Simulation summary

When AsNbO4 (Pnna) is calculated with SevenNet-0 (machine-learned potential), the volume is 14.3 Å³ per atom.

We ran PET-OMAD-S+D3(BJ) (machine-learned potential) on ScSbSeTe2 (P21/m, no. 11) (biaxially strained by -4.5% in the (001) plane) and found that its volume is 25.8 Å³ per atom.

When ScZn2Te3F (P-6m2) is calculated with r2SCAN, the volume is 21.3 Å³ per atom.

When Sn3HfO8 (Cmmm, no. 65) (P = 3 GPa) is calculated with CHGNet 0.3.0 (machine-learned potential), the volume is 11.1 Å³ per atom.

When Mg2Zn3O5 (Imm2) (+3.6% biaxial strain in the (010) plane) is calculated with MACE-MPA-0 (machine-learned potential), the volume is 12.9 Å³ per atom.

We ran PET-OMAD-S+D3(BJ) (machine-learned potential) on W3MoS8 (Imm2) and found that its volume is 16.5 Å³ per atom.

We ran MACE-MPA-0 (machine-learned potential) on Mn (Fmmm, no. 69) (remark: doubtful) and found that its volume is 11.0 Å³ per atom. In experiments on Mn (I-43m), the volume is 12.21 Å³/atom (298 K, diffraction).

We ran PBE+D3(BJ) on SeS2 (C2, no. 5) (biaxially strained by +1% in the (010) plane) and found that its volume is 23.9 Å³ per atom.

When h-ScN (P63/mmc, no. 194) (input structure: wurtzite (B4)) is calculated with PET-OMAD-S (machine-learned potential), the volume is 13.1 Å³ per atom. In experiments on ScN (Fm-3m), the volume is 10.94 Å³/atom (diffraction).

When ordered Ge0.5Si0.5SSe (P1, no. 1) (ordered P1 structure with 58% unlike-atom pairs) is calculated with r2SCAN, the volume is 25.3 Å³ per atom.

We ran PET-OMat-S (machine-learned potential) on ordered In0.2Ga0.8P (R3m, no. 160) and found that its volume is 22.0 Å³ per atom.

When Al4CuTi (Amm2, no. 38) (biaxially strained by +0.5% in the (001) plane) is calculated with CHGNet 0.3.0 (machine-learned potential), the volume is 15.1 Å³ per atom.